DFT results

crystal; space group; functional; remark; result; experiment
Ba6MgLi; I4/mmm; DFT-r2SCAN; -; "c33 16.21 GPa; c44 7.93 GPa; isotropic Poisson ratio (VRH) 0.220; vL (polycrystal) 2.405 km/s; transverse acoustic velocity vT in polycrystalline form 1.442 km/s; θD from elastic constants 124.9 K"; -
BaMoO4; I4_1/amd; DFT-PBEsol; -; "c33 143.3 GPa; c44 14.79 GPa; isotropic Poisson ratio (VRH) 0.379; vL (polycrystal) 4.187 km/s; transverse acoustic velocity vT in polycrystalline form 1.850 km/s; θD from elastic constants 234.1 K"; BaMoO4 (I41/a): Debye temperature 295 K (calorimetric, relaxation calorimetry at very low temperatures)
Zr5IrGa2; I4/mmm; DFT-r2SCAN; -; "c33 147.4 GPa; c44 60.05 GPa; isotropic Poisson ratio (VRH) 0.335; vL (polycrystal) 4.679 km/s; transverse acoustic velocity vT in polycrystalline form 2.333 km/s; θD from elastic constants 291.1 K"; -
CaCoCuSi2; I-4m2; DFT-HSE06; doubtful: a missing or small moment may come from starting with too little spin, or none; "c33 186.9 GPa; c44 70.70 GPa"; -